Simulation summary

Task: estimate the DFT (PBEsol) result for cubic cesium lithium chromate (CsLiCrO₄) (space group #216) (remark: without LO-TO splitting).
Answer: highest-frequency Γ mode without LO–TO splitting 934 1/cm

Measurements on NaNO3 (R-3c) find a highest zone-centre phonon of 1384 cm⁻¹ (powder, film, micro-Raman).
Q: What does DFT (PBEsol) give for soda niter (sodium nitrate) (remark: without LO-TO splitting)?
A: The highest-frequency Γ mode without LO–TO splitting is 1412 1/cm.

Task: estimate the PBE+D3(BJ) result for rhombohedral AlGaO₃ (space group #167) (remark: without LO-TO splitting).
Answer: highest-frequency Γ mode without LO–TO splitting 712 1/cm

When AlN (F-43m) is measured, the highest zone-centre phonon is 646 cm⁻¹ (film, infrared spectroscopic ellipsometry).
Task: estimate the PET-OMAD-S+D3(BJ) (machine-learned potential) result for wurtzite aluminum nitride (space group #186) (remark: without LO-TO splitting).
Answer: highest-frequency Γ mode without LO–TO splitting 727 1/cm

Task: estimate the DFT (PBEsol) result for tetragonal silver(I,III) oxide (AgO) (space group #131) (biaxially strained by +1.6% in the (001) plane) (remark: without LO-TO splitting).
Answer: highest-frequency Γ mode without LO–TO splitting 469 1/cm

Experimentally, Ge (Fd-3m) has a highest zone-centre phonon of 300.7 cm⁻¹ (diamond, single crystal, 298 K, Raman scattering).
Task: estimate the DFT (PBE) result for α-germanium (remark: without LO-TO splitting).
Answer: highest-frequency Γ mode without LO–TO splitting 277 1/cm

Q: What does MACE-MPA-0 (machine-learned potential) give for monoclinic VCr₂As₂I₂ (space group #12) (remark: without LO-TO splitting)?
A: The highest-frequency Γ mode without LO–TO splitting is 220 1/cm.

Task: estimate the SevenNet-0+D3(BJ) (machine-learned potential) result for monoclinic HfGe₂SiO₈ (space group #12) (remark: without LO-TO splitting).
Answer: highest-frequency Γ mode without LO–TO splitting 812 1/cm